alpha-HGaO2 [Pnma] by DFT-PBE -> volumetric mass density 4.990 g/cm^3, average nearest-neighbour interatomic distance 1.408 Å, unit-cell edge length a 9.947 Å, cell parameter along the b axis 3.010 Å, c-axis lattice parameter 4.566 Å, ⟨d⟩ from the Ga site to its 6 NNs 2.023 Å [lab value: density = 5.23 g/cm³ (orthorhombic, 298 K), a = 9.791, b = 2.973, c = 4.517 Å (293 K, diffraction, on the paper's own axes)]
Y$_{3}$GeF$_{5}$ [P-62m] by PET-MAD-S 1.6 (machine-learned potential) -> volume 17.6 Å³ per atom
ordered In$_{0.5}$Ga$_{0.5}$S$_{0.5}$Se$_{0.5}$, two-dimensional crystal by PW91 -> calculated band gap 1.32 eV
ordered SbSBr$_{0.25}$I$_{0.75}$ [Pm] by PBE+D3 -> electron effective mass 0.34 mₑ
cadmium silicon phosphide chalcopyrite by DFT-PBEsol -> harmonic mean of the directional hole effective masses 0.258 mₑ [lab value: hole mass = 0.7 m_e (chalcopyrite)]
lanthanum lutetium aluminum oxide (LaLuAl$_{2}$O$_{6}$) [P4/mmm] by SevenNet-l3i5+D3(BJ) (machine-learned potential) -> volume 10.3 Å³ per atom
intermetallic Ni$_{3}$Cu$_{3}$Sn$_{2}$ [Pmm2], +1.2% (001) biaxial strain by DFT-PBE -> density of states within about 0.2 eV of the Fermi energy 0.501 states/eV per atom
GeZrO$_{3}$ [Pm-3m] by PBE0 -> calculated smallest direct gap 3.526 eV
intermetallic TaNbCo$_{3}$Ga [P-6m2] by PET-OMat-S (machine-learned potential) -> bulk elastic modulus 196 GPa
intermetallic ScZr$_{4}$Ni$_{5}$Sn$_{5}$ [R3m] by DFT-PBE -> volume 19.4 Å³ per atom
Ga3B3N5As [P3m1] by r²SCAN+rVV10 (remark: doubtful) -> density of states within about 0.4 eV of the Fermi energy 0.105 states/eV per atom
BiPd [Cmc21], -1.6% biaxial strain in the (100) plane by DFT-PBEsol -> largest Bi–ligand distance in the first coordination shell 3.151 Å, out-of-plane strain ε$_{⊥}$ for the (100) orientation 2.392 %